HSE06 run on ScMoO4 (space group P2/c) finished: calculated VBM–CBM gap = 1.6 eV
G0W0 with spin-orbit coupling run on Bi₃InS₆ (space group P2₁/m) finished: calculated VBM–CBM gap = 1.5 eV
r²SCAN run on BaPd6Ga4 (space group P-6m2) finished: calculated VBM–CBM gap = 0.0 eV
DD-RSH-CAM with spin-orbit coupling run on wurtzite-stannite copper cadmium germanium sulfide (space group Pmn2₁) finished: calculated VBM–CBM gap = 2.2 eV; vs experimental value: band gap = 2.05 eV (orthorhombic wurtzite-like, quoted from earlier experiment)
r²SCAN run on Sr₂RhCu (space group R3m) finished: calculated VBM–CBM gap = 0.0 eV
r2SCANh run on La₁₂Sb₃AsO₂₈ (space group C2/m) finished: calculated VBM–CBM gap = 4.4 eV
r2SCAN+rVV10 run on MgRh₂Te₄ (space group C2/m), non-spin-polarized finished: calculated VBM–CBM gap = 0.0 eV
an optimally tuned hybrid run on wadsleyite (dimagnesium silicate) finished: calculated VBM–CBM gap = 8.5 eV; vs experimental value: Mg2SiO4 (forsterite, Pnma): band gap = 8.7 eV (300 K, normal-incidence specular reflectance)
HSE06 run on In₃AsS₃ (space group Cm) finished: calculated VBM–CBM gap = 1.7 eV
G0W0 with spin-orbit coupling run on Zn₂GaAsN₄ (space group Pmn2₁) finished: calculated VBM–CBM gap = 3.0 eV
HSEsol run on Cs₁₂Pb₁₁ZnBr₂₄Cl₁₂ (space group P1) finished: calculated VBM–CBM gap = 3.8 eV
r2SCAN+rVV10 run on AgTa2Te4 (space group Pm) finished: calculated VBM–CBM gap = 0.0 eV